First-principles data

- Cs2IrOCl5 (Cmcm): r²SCAN+rVV10 volume 27.4 A^3/atom
- Cs2RbSrBr5 (Immm): r²SCAN+rVV10 volume 44.7 A^3/atom
- LiAsSe2 (P1): r²SCAN volume 22.4 A^3/atom; vs experiment: LiAsSe2 (Cc): volume = 21.74 Å³/atom (100 K, diffraction)
- magnesium telluride (MgTe) (P6_3/m): r²SCAN+rVV10 volume 40.0 A^3/atom; vs experiment: MgTe (P63mc): volume = 33.00 Å³/atom (diffraction)
- C15H11IO2S (P-1): r²SCAN+rVV10 volume 10.9 A^3/atom
- Li2MnPaSe4 (I-4m2): r²SCAN volume 22.4 A^3/atom
- MoMn2Ni9 (P4/mmm): r²SCAN volume 11.4 A^3/atom
- Ba2Ga3Ge5 (P-4m2): r²SCAN volume 23.2 A^3/atom
- RhPSe (Pmn2_1): r²SCAN volume 17.0 A^3/atom
- Y2PdAg (Fm-3m): r²SCAN volume 22.6 A^3/atom
- Ni2Ir (I4/mmm): r²SCAN volume 12.0 A^3/atom
- Y2Au4In3 (P-3m1): r²SCAN volume 21.7 A^3/atom
- C24H42As2Br2Pd (P-1): r²SCAN+rVV10 volume 9.4 A^3/atom
- RbTlSnSe3 (C2/m): r²SCAN+rVV10 volume 33.9 A^3/atom
- Y2CdF8 (C2/m): r²SCAN volume 12.1 A^3/atom
- MgCdTeSe (I212121): r²SCAN+rVV10 volume 30.4 A^3/atom
- Ta2Ir2SnGe (Pm): r²SCAN volume 18.8 A^3/atom
- ZnBeTe2 (Cm): r²SCAN+rVV10 volume 25.2 A^3/atom
- Sc7GaS5 (Cmcm): r²SCAN volume 18.6 A^3/atom
- PaOCl (R-3m): r²SCAN+rVV10 volume 20.6 A^3/atom
- Zn9Ga2Al (P4/mmm): r²SCAN volume 15.0 A^3/atom
- LaYSc2Se4 (P2/m): r²SCAN volume 23.2 A^3/atom
- Pd12Au6Sn (R-3): r²SCAN volume 15.9 A^3/atom
- YAu2ZnAl2 (P-3m1): r²SCAN volume 18.6 A^3/atom